Within PBEsol, CaPtSiGe$_2$ in #107 is found to have a N(E) within ~0.2 eV of E$_F$ of 0.320 states/eV per atom. Within r2SCAN+D3(BJ)-ATM, RbGaBrCl2 in P1 is found to have an average electron effective mass of 0.91 m_e. TaNb7Mo4 in I4/mmm was studied in r2SCAN, where its calculated density equals 9.828 g cm⁻³, its mean nearest-neighbour distance equals 2.789 Å, its cell parameter a equals 4.574 Å, its unit cell dimension c equals 19.62 Å, its Ta–neighbour distance averaged over the 8 closest atoms equals 2.862 Å and its Nb–neighbour distance averaged over the 8 closest atoms equals 2.819 Å. Within PBEsol, HfMo$_2$O in #65 (remark: without LO-TO splitting) is found to have a highest Γ-point phonon frequency of 449 cm-1. AgAu2Cu9 in P-3m1 was studied in PBEsol, where its mean atomic volume equals 12.8 Å³/atom. Within r2SCAN+SOC, Mg$_2$AuIn in #225 is found to have a formation energy of -0.33 eV per atom. ScCo$_3$B$_2$ in #191 was studied in r2SCAN, where its cell parameter a equals 4.880 Å, its unit cell dimension c equals 2.915 Å, its calculated density equals 6.721 g cm⁻³, its mean nearest-neighbour distance equals 2.159 Å and its Co–neighbour distance averaged over the 4 closest atoms equals 2.027 Å. In experiments on ScCo3B2 (P6/mmm), a = 4.864, c = 2.997 Å (diffraction). Ga2AsSb in P3m1 (at 2 GPa) was studied in GAM (remark: without LO-TO splitting), where its highest Γ-point phonon frequency equals 240 cm-1. ordered Sr$_{0.5}$Ca$_{0.5}$F$_2$ in #141 was studied in HSE06, where its cell parameter a equals 5.652 Å, its unit cell dimension c equals 11.25 Å, its calculated density equals 3.766 g cm⁻³ and its mean nearest-neighbour distance equals 2.416 Å. Within PBEsol, Sr$_2$CaPbTe$_4$ in #10 (+0.5% uniaxial strain along [001]) is found to have an energy relative to the unstrained structure of 0.121 meV per atom and a σ (uniaxial, tension positive) of 0.226 GPa. BaSrMnWO6 in F-43m, No. 216 was studied in HSE06, where its calculated density equals 6.930 g cm⁻³, its mean nearest-neighbour distance equals 2.128 Å, its cell parameter a equals 8.125 Å, its Ba–neighbour distance averaged over the 12 closest atoms equals 2.875 Å and its Sr–neighbour distance averaged over the 12 closest atoms equals 2.875 Å. Within HSE06, chalcopyrite AgAlS2 in I-42d is found to have a formation energy of -0.91 eV per atom. zinc orthosilicate (Zn$_2$SiO$_4$) in #121 was studied in PBEsol (remark: without LO-TO splitting), where its highest Γ-point phonon frequency equals 892 cm-1. Ni6In2N in Fm-3m was studied in AM05 (remark: doubtful: the average over energy may be far from the value at the Fermi level itself, and can even change the other way), where its N(E) within ~0.2 eV of E$_F$ equals 0.658 states/eV per atom. MoNi6Al in P4/mmm was studied in EAM (force field), where its G$_H$ equals 39.68 GPa, its E$_{Hill}$ equals 108.0 GPa, its elastic modulus C$_{11}$ equals 138.2 GPa, its elastic modulus C$_{12}$ equals 125.1 GPa, its elastic modulus C$_{13}$ equals 119.4 GPa and its elastic modulus C$_{33}$ equals 167.4 GPa. Within HSEsol, ordered Mg$_{0.6}$Zn$_{0.2}$Cd$_{0.2}$ in #44 is found to have a frequency of the lowest Γ-point optical mode (negative values denote imaginary frequencies) of 52.27 cm-1. HfMo$_2$Si$_2$C$_5$ in #156 (on the lattice of TiMo2Si2C5) was studied in vdW-DF3-opt2, where its N(E) within ~0.2 eV of E$_F$ equals 0.353 states/eV per atom. Within PBEsol, BaClBr in #129 (remark: without LO-TO splitting) is found to have a highest Γ-point phonon frequency of 160 cm-1. Within HISS, GaAl$_3$As$_2$PSb in #6 is found to have an empirically estimated Vickers hardness of 6.981 GPa, a longitudinal sound velocity v$_l$ (polycrystalline) of 5.869 km s⁻¹, an isotropic aggregate V$_S$ of 3.397 km s⁻¹ and a Debye temperature from elastic constants of 392.0 K. Ba$_2$CaB$_2$O$_6$ in #166 was studied in PBEsol (remark: doubtful), where its κ$_{lat}$ ⊥ c at 300 K equals 1.494 W/m·K and its κ$_{ph}$ ∥ c at 300 K equals 1.364 W/m·K. SrPbSn$_2$O$_6$ in #146 (-0.8% uniaxial strain along [0001]) was studied in PBEsol, where its static dielectric constant ε$_0$ equals 15.1. manganese aluminum (MnAl) in #221 (-1.6% biaxial strain in the (110) plane) was studied in r2SCAN, where its mean atomic volume equals 13.6 Å³/atom. Within HSE06, VAu5 in P2/m is found to have a formation energy of -0.13 eV per atom. Zr$_2$Ir$_2$BiSb in #115 was studied in PET-OMAD-S (machine-learned potential), where its elastic modulus C$_{44}$ equals 52.83 GPa, its Poisson's ratio from the Hill-averaged bulk and shear moduli equals 0.336, its longitudinal sound velocity v$_l$ (polycrystalline) equals 4.233 km s⁻¹, its isotropic aggregate V$_S$ equals 2.106 km s⁻¹ and its Debye temperature from elastic constants equals 253.8 K. Within HSE06, ordered HgSe$_{0.75}$Te$_{0.25}$ in #160 (+1.2% biaxial strain in the (11-20) plane) is found to have a mean atomic volume of 31.3 Å³/atom. Ba2AlNbO6 in Fm-3m (+1% uniaxial strain along [111]) was studied in MVS, where its theoretical band gap E$_g$ equals 3.51 eV. Within HSE06, Ba2LaTaO6 in R-3 (+0.8% uniaxial strain along [1-100]) (remark: doubtful: the cells may differ in a second way, such as a distortion that only some of them made, so their differences needn't come from the stated change) is found to have a theoretical min. direct gap of 5.228 eV and a σ (uniaxial, tension positive) of 0.686 GPa. Within SevenNet-l3i5 (machine-learned potential), Ga$_3$Al$_2$N$_4$As in #160 (remark: doubtful: it relaxed to a cell whose proportions differ from the given one's by over 8%) is found to have an elastic modulus C$_{44}$ of 30.69 GPa, a Poisson's ratio from the Hill-averaged bulk and shear moduli of 0.319, a longitudinal sound velocity v$_l$ (polycrystalline) of 5.984 km s⁻¹, an isotropic aggregate V$_S$ of 3.088 km s⁻¹ and a Debye temperature from elastic constants of 440.5 K. Y$_4$Sc$_2$WO$_{12}$ in #1 was studied in HISS, where its mean atomic volume equals 12.7 Å³/atom. Within HSE06, AgTe$_2$S in #8 is found to have a N(E) within ~0.2 eV of E$_F$ of 0.269 states/eV per atom and a mean Fermi velocity ⟨v$_F$⟩ of 5.444 10⁵ m/s. CdMg$_2$O$_3$ in #164 was studied in LDA, where its formation energy equals -2.41 eV per atom. Within HSE06, Li$_2$TlAsO$_4$ in #121 is found to have a theoretical band gap E$_g$ of 3.95 eV.